Computed values

We ran HSE06@PBE on the (110) facet of galena (PbS) (8.3 Å thick layer) and found that its ionization energy is 5.05 eV. Experiment gives PbS (Fm-3m) an ionisation energy of 5 eV (photoemission threshold). When orthorhombic BaSrTiSnO₆ in Pmmm is calculated with rigid-ion Morse (force field), the shear modulus (Hill average) is 90.88 GPa, the Young's modulus (Hill average) is 229.2 GPa and the highest zone-centre vibration of the computed cell is 751.4 cm⁻¹. We ran LDA on cubic Ag (001) in Fm-3m (12.4 Å thick layer) and found that its work function is 4.65 eV. Experiment gives the (001) surface of Ag (Fm-3m) a work function of 4.64 eV (fcc, single crystal, (001) face). We ran PBE on orthorhombic ordered Si₀.₅Ge₀.₅ (100) in Imm2 (slab thickness 3.9 Å, H-passivated) and found that its calculated band gap is 2.17 eV. When Si0.5Ge0.5 (alloy, amorphous) is measured, the optical gap is 1.45 eV (film, hydrogenated a-Si,Ge:H, about 50 at.% Ge, glow discharge, Tauc plot). When monoclinic Bi₃Sb (010) in Cm (9.1 Å thick layer) is calculated with PBEsol, the electron affinity is 4.21 eV. We ran PBE+D4 on an In_Si center (site 3 of 3) in orthorhombic BaSi₂ in Pnma (site fraction 1/16) (remark: doubtful) and found that its net spin moment of the cell is 0.222 μB and its largest spin moment on one atom is 0.112 μB. We ran PET-OMat-S+D3(BJ) (machine-learned potential) on monoclinic Sn₂GeC₃N₈ in Pm and found that its highest zone-centre vibration of the computed cell is 1245 cm⁻¹. We ran PBEsol on the (100) surface of Sr2Ca2SiGe in Pmn21 (9.8 Å film) and found that its electron affinity is 2.67 eV. We ran PBEsol on NaMgAs in P4/nmm and found that its volume is 22.7 Å³/atom. Experimentally, NaMgAs (P4/nmm) has a volume of 23.18 Å³/atom (diffraction). We ran PBEsol on ζ-Fe2N-type W₂C and found that its density of states within about 0.4 eV of the Fermi level is 0.475 states/eV per atom. We ran optB86b-vdW on a neutral W-on-Mo antisite (next to 5 S and 1 Se) in W2Mo2S7Se in Pm (24-atom cell, from the pure elements) (remark: doubtful: it includes the strain energy of another functional's geometry) and found that its defect formation energy is 0.26 eV. When a neutral W_Se center in a sheet of WSe₂ (periodic cell with 36 atoms) is calculated with PBE (remark: doubtful), the net spin moment of the cell is 2 μB. We ran HSE03 on tetragonal Ba₂TiSnO₆ in P4/mmm and found that its calculated band gap is 3.76 eV. We ran PBEsol on a 2D form of Sb₄AsTe₄Br and found that its lattice constant a is 4.169 Å, its lattice constant b is 7.206 Å and its height between the outermost atoms is 7.472 Å. When a sheet of WMoS3Se in Cm (1 layer) is calculated with PBEsol (remark: doubtful), the electron affinity is 4.12 eV. We ran PBEsol on Th2S3-type Ti₂O₃ (001) in Pnma (16.4 Å thick layer) (remark: doubtful) and found that its work function is 3.47 eV. As measured, Ti2O3 (R-3c) has a work function of 3.9 eV (single crystal, (10-12) face, UHV cleaved). When the (010) surface of Ga4PAs3 in Cm (10.1 Å film) is calculated with MS2, the ionization energy is 5.23 eV. We ran LDA on a 2D form of monoclinic TaWS₂Se₂ in Cm (2 ML) and found that its density of states within about 0.2 eV of the Fermi level is 0.537 states/eV per atom. When a thin (001)-oriented layer of MoCo₂B₄ (~12 Å thick, outermost Co replaced by Ru) is calculated with PBEsol, the work function is 5.13 eV. We ran PBEsol on a neutral Bi_Se center (site 2 of 4) in a sheet of BiSb₃Se₄Te₂ (periodic cell with 20 atoms) (remark: doubtful: the moment doesn't fit the electron count, so bands are partly filled on this k-mesh) and found that its net spin moment of the cell is 0.753 μB and its largest spin moment on one atom is 0.084 μB. We ran PBE+rVV10L on a Co_Os center in hexagonal close-packed Os (site fraction 1/36) (remark: doubtful: it includes the strain energy of another functional's geometry) and found that its substitution energy is 0.38 eV. We ran PBE on monoclinic Mo₂CoS₄ in C2/m and found that its volume is 15.2 Å³/atom. Experimentally, it has a volume of 15.82 Å³/atom (diffraction). We ran SCAN on a neutral Ga_P center in zincblende GaP (32-atom host supercell, P-rich regime) (remark: doubtful: it includes the strain energy of another functional's geometry) and found that its defect formation energy is 3.87 eV. We ran MACE-MPA-0 (machine-learned potential) on B substituting for C (site 1 of 4) in HfTa4NbC6 in P2/m (1 in 12) and found that its substitution energy is -0.14 eV.